Simulation summary

| Compound | Space group | lab value | Functional | Volume per atom [Å3/atom] |
|---|---|---|---|---|
| CuNi2CrO6 | P1 | - | r²SCAN+U | 10.7 |
| monoclinic Mg₂(SO₄)S | P2₁/c | - | r²SCAN+rVV10 | 13.7 |
| triclinic Cs₁₂P₄O₃Se₅S₈ | P1 | - | r2SCAN | 33.6 |
| orthorhombic Co₆B | Cmcm | - | r2SCAN | 10.0 |
| Ti3WN6 | Cm | - | r2SCAN | 12.9 |
| cotunnite-type ZrO₂ | - | ZrO2 (P21/c): volume = 11.74 Å³/atom (diffraction) | PBEsol | 9.9 |
| CdAlGeAs3 | Pc | - | r²SCAN+rVV10 | 24.1 |
| monoclinic UReO₆ | Pc | - | r²SCAN+rVV10 | 15.8 |
| trigonal Fe₂PdSn | P3m1 | - | r2SCAN | 15.9 |
| monoclinic CoPd₂ZrO₆ | Cm | - | r²SCAN+U | 11.5 |
| PbNi4O8 | P-1 | - | HSE06 | 12.6 |
| witherite (BaCO₃) | Pnma | volume = 15.23 Å³/atom (298 K, diffraction) | r2SCAN | 15.5 |